Calculated properties

* MgZn3Se4 (P3m1), +4.5% biaxial strain in the (0001) plane: HSE06 hybrid DFT calculated smallest direct gap 2.034 eV
* zinc-blende CdTe: GW (G0W0 from PBE) calculated smallest direct gap 1.445 eV; vs experimental value: band gap = 1.5 eV (sphalerite, at Γ)
* 14H-SiC (P3m1), -1.6% uniaxial strain along [1-100]: GFN1-xTB (tight binding) calculated smallest direct gap 2.871 eV; vs experimental value: unstrained SiC (cubic, F-43m): smallest direct gap = 6.0 eV (300 K)
* alpha-NaS: PBE+D4 calculated smallest direct gap 1.582 eV
* tin oxide (SnO$_2$) (P6$_4$22, no. 181): HSE06@PBE calculated smallest direct gap 3.742 eV; vs experimental value: SnO2 (P42/mnm): band gap = 3.6 eV (n-type)
* chalcopyrite ZnSiAs$_2$: PBE0@PBE calculated smallest direct gap 2.398 eV; vs experimental value: smallest direct gap = 2.13 eV (chalcopyrite, 298 K)
* ZnSiN$_2$ (P3m1, no. 156), uniaxial strain ∥ [0001]: +1%: DFT-LDA calculated smallest direct gap 0.813 eV
* cesium strontium bromide (CsSrBr$_3$) (Cm, no. 8): WC calculated smallest direct gap 4.475 eV
* ZrGeO4 (P21/c): HSEsol calculated smallest direct gap 3.965 eV
* Al$_6$AsSb$_5$ (Cm, no. 8): DFT (PBEsol) calculated smallest direct gap 0.815 eV
* AlB$_3$N$_3$As (Pmm2, no. 25): PBE+D3(BJ) calculated smallest direct gap 0.865 eV
* Cd2Zn2Se3Te (Pmm2): HSE06@PBE calculated smallest direct gap 1.140 eV
* t-ZrO$_2$, biaxial ε$_∥$ = -1.6%, (001) plane: LAK calculated smallest direct gap 4.888 eV; vs experimental value: ZrO2 (tetragonal, P42/nmc): smallest direct gap = 5.87 eV (film, nanostructure, 5 nm layers in Al2O3 nanolaminate, Al2O3 absorption subtracted, optical transmission and reflection)
* yttrium niobium oxide (YNbO$_4$) (P2/c, no. 13): HSE06@PBE calculated smallest direct gap 5.734 eV; vs experimental value: YNbO4 (monoclinic fergusonite, C2/c): band gap = 4.56 eV (powder, 300 K, diffuse reflectance)
* GeTiO$_4$ (F$\bar{4}$3m, no. 216): PBE0 calculated smallest direct gap 6.870 eV
* HgZn2Sn3P6 (P-4m2): r2SCAN meta-GGA calculated smallest direct gap 0.290 eV